Simulation summary

DFT-r2SCAN run on MoW3Ru10Cu2 (Imm2, No. 44) finished: volume per atom = 13.8 Å^3/atom
DFT-r2SCAN run on Cu6BiSbSe8 (Amm2, No. 38) finished: volume per atom = 23.2 Å^3/atom
r2SCAN+D4 run on uranyl metaborate (C2, No. 5) finished: volume per atom = 12.7 Å^3/atom [lab value: volume 12.88 Å³/atom (296 K, diffraction)]
DFT-r2SCAN run on Ni2Cu2Al3 (R3m, No. 160) finished: volume per atom = 12.7 Å^3/atom
MACE-MPA-0 (machine-learned potential) run on MnNi4 (C2/m, No. 12) finished: volume per atom = 11.1 Å^3/atom
PET-MAD-S 1.6 (machine-learned potential) run on ZrAu2Ga (Fm-3m) finished: volume per atom = 18.2 Å^3/atom
PET-MAD-S 1.6 (machine-learned potential) run on NaAcPo2 (R-3m, No. 166) finished: volume per atom = 38.5 Å^3/atom
DFT-r2SCAN run on NaCrSe2 (R3m, No. 160) finished: volume per atom = 21.0 Å^3/atom [lab value: NaCrSe2 (R-3m): volume 20.34 Å³/atom (4 K, diffraction)]
r2SCAN+D3(BJ) run on uranyl chloride (R-3m, No. 166) finished: volume per atom = 19.6 Å^3/atom [lab value: UO2Cl2 (Pnma): volume 20.99 Å³/atom (diffraction)]
DFT-r2SCAN run on Mg3WN4 (C2/m, No. 12) finished: volume per atom = 12.1 Å^3/atom
GFN1-xTB (tight binding) run on In3BP4 (Pmm2, No. 25) finished: volume per atom = 22.4 Å^3/atom
DFT-PBEsol run on CaCr2O6 (C2/m, No. 12) finished: volume per atom = 14.2 Å^3/atom
DFT-PBEsol run on LaAlTaNbO8 (P2) finished: volume per atom = 12.0 Å^3/atom
DFT-PBEsol run on TiPt2CuAl2 (P2/m, No. 10) finished: volume per atom = 14.8 Å^3/atom
MACE-MPA-0 (machine-learned potential) run on Y5Ga2Ge2 (Cm, No. 8) finished: volume per atom = 24.4 Å^3/atom
SevenNet-0 (machine-learned potential) run on Gd3Ag3SiGe2 (P-6, No. 174) finished: volume per atom = 21.3 Å^3/atom
MACE-MPA-0 (machine-learned potential) run on Ti6Ni3AgAl2 (I4mm, No. 107) finished: volume per atom = 15.0 Å^3/atom
DFT (LDA) run on ZrTiS2Se2 (P2/m, No. 10) finished: volume per atom = 20.6 Å^3/atom
DFT-PBEsol run on BaCuO4 (P-1, No. 2) finished: volume per atom = 14.1 Å^3/atom
SevenNet-l3i5+D3(BJ) (machine-learned potential) run on Cd5Se3Te2 (Imm2, No. 44) finished: volume per atom = 30.9 Å^3/atom
DFT-HSE06 run on RbCoBiCl6 (P312, No. 149) finished: volume per atom = 32.5 Å^3/atom
DFT-HSE06 run on Ga5As4Sb (I-4m2, No. 119) finished: volume per atom = 24.1 Å^3/atom
M06-SX run on scheelite calcium tungstate finished: volume per atom = 13.2 Å^3/atom [lab value: volume 13.02 Å³/atom (298 K, diffraction)]
DFT-r2SCAN run on GaAlSb2 (Pmn21) finished: volume per atom = 29.1 Å^3/atom
DFT-HSE06 run on Zn3SSe2 (I-4m2, No. 119) finished: volume per atom = 22.1 Å^3/atom
PET-OMAD-S (machine-learned potential) run on MgZnSSe (Cm, No. 8) finished: volume per atom = 22.5 Å^3/atom
DFT-PBEsol run on Ga6NP3As2 (Pm, No. 6) finished: volume per atom = 19.2 Å^3/atom
DFT-PBEsol run on Cd4ZnHgSe5Te (Cm, No. 8) finished: volume per atom = 28.3 Å^3/atom
DFT-r2SCAN run on Ca2RhF8 (C2/m, No. 12) finished: volume per atom = 13.4 Å^3/atom
MACE-MPA-0 (machine-learned potential) run on ThPbBr6 (P-31c, No. 163) finished: volume per atom = 39.2 Å^3/atom
PET-OMat-S (machine-learned potential) run on GdY2Ag3In3 (Amm2, No. 38) finished: volume per atom = 23.8 Å^3/atom
r2SCAN+D3(BJ) run on HfZrS2Te2 (Cm) finished: volume per atom = 27.1 Å^3/atom